CsTh6Al7Ge2Si9 (space group P-6m2) by BEEF-vdW → formation energy -0.4 eV per atom
pyrochlore yttrium ruthenate by HSE06 → calculated band gap 1.6 eV
CsSc₃O₅ (space group P2₁/m) by r2SCAN → mean surface energy of the equilibrium shape 0.71 J/m², share of the equilibrium shape on its main form of face 37 %, flatness of the equilibrium shape 1.64, elongation of the equilibrium shape 1.38, sphericity of the equilibrium shape 0.84, formation energy of a 5 nm particle -3.316 eV per atom
Ca₄Bi₂Al₈Te₁₃ (space group I-4) by r2SCAN+rVV10 → density 4.45 g/cm³, energy above competing phases 109 meV/atom, cohesive energy 3.59 eV/atom
L12 LaPd₃ by r2SCAN → volume 19 Å³ per atom; vs measured: volume 18.98 Å³/atom (diffraction)
FeNi2Pd3 (space group Cmmm) by r2SCAN → formation energy -0.1 eV per atom
Cr₄GaB₄ (space group Immm) by r2SCAN (remark: the magnetic order is undecided) → largest atomic moment 0.71 μB, magnetisation 0.11 T, size of the spin polarisation at Fermi level 10 %, lead of parallel spins over the best other order 0.0 meV per magnetic atom
CoPdSn₂Te₂ (space group P2₁/c) by LDA → formation energy -0.4 eV per atom
Ba2AcZr3AsO8 (space group P4/nmm), interstitial H by the study of a defect (r2SCAN, against HSE06's band edges) → defect's formation energy in mid-gap, under the growth that favours it 1.36 eV
Ti₈P₉ (space group C2/m), (1 3 -3) facet by r2SCAN → surface energy 1.2 J/m²
CdCoS₂ (space group R-3m) by HSE06 → calculated band gap 1.5 eV
ordered W₀.₆₂₅Mo₀.₃₇₅SeS₂ (space group C2) by HSE06+D3 → magnetic moment 0.0 μB per atom
In₄Al₅Sb₉ (space group I-4m2), (1 0 0) facet by r2SCAN+rVV10 → surface energy 0.7 J/m²
Na₄B₂O₅ (space group C2/c) by HSE06 → magnetic moment 0.0 μB per atom
Li₂Si₆O₁₃ (space group P2₁/c) by r2SCAN → volume 13 Å³ per atom
praseodymium titanate (space group Fd-3m), (3 3 1) facet by r2SCAN → surface energy 1.1 J/m²
VNi₁₂CuZn₂ (space group I4/mmm) by r2SCAN → volume 11 Å³ per atom
HfTa3Ir4Ge4H (space group Cm), no spin by r2SCAN → calculated least direct gap 1.20 eV
ordered BeGe₀.₄Si₀.₆N₂ (space group Pna2₁), (1 0 0) facet by r2SCAN → surface energy 2.3 J/m²
Ni₅Zn₃Ga₂ (space group R-3m) by r2SCAN → magnetic moment 0.0 μB per atom
MgZn5O6 (space group C2/m) by r2SCAN → density 6.41 g/cm³, energy above competing phases 84 meV/atom, cohesive energy 3.95 eV/atom
wurtzite silicon carbide, (11-20) facet, slab: large by the study of adsorption in HSE06 (starting from r2SCAN's structures) → adsorption energy of H by HSE06 -0.70 eV
Pb₂TiO₂F₄ (space group Aea2), (1 0 0) facet by r2SCAN → surface energy 0.6 J/m²
ordered AcGa₀.₅Al₀.₅O₃ (space group P4/mmm) by r2SCAN → elongation of the equilibrium shape 1, flatness of the equilibrium shape 1.04, share of the equilibrium shape on its main form of face 45 %, mean surface energy of the equilibrium shape 1.49 J/m², formation energy of a 5 nm particle -3.142 eV per atom, sphericity of the equilibrium shape 0.97
ordered Cd₀.₂Zn₀.₈O (space group Pna2₁) by HSE06 → magnetic moment 0.0 μB per atom
Ga₄Al₅Sb₉ (space group C2), H in an interstitial position (Hᵢ) by the study of a defect (r2SCAN+rVV10, against HSE06's band edges) → defect's formation energy in mid-gap, under the growth that favours it 1.62 eV
Rb₃MnRh₂Sn₅O₁₆ (space group P-1) by r2SCAN → formation energy -1.7 eV per atom
Ta₃MoS₈ (space group P6₃/mmc) by r2SCAN+rVV10 → volume 19 Å³ per atom
Ba₃Ta₃O₁₀ (space group Cmcm) by r2SCAN → bulk modulus 130 GPa
SnGeO4 (space group Pbcn) by HSE06 → calculated least direct gap 3.55 eV, calculated band gap with spin-orbit coupling 3.52 eV
ordered ZnGa₂Se₂.₅S₁.₅ (space group Cm) by r2SCAN → magnetic moment 0.0 μB per atom
DyRe₄Al₈ (space group I4/mmm), face: (0 0 1) by r2SCAN, with faces that a learned potential relaxed and DFT didn't → formation energy of a 5 nm particle, from slabs that a learned potential relaxed and DFT didn't 0.018 eV per atom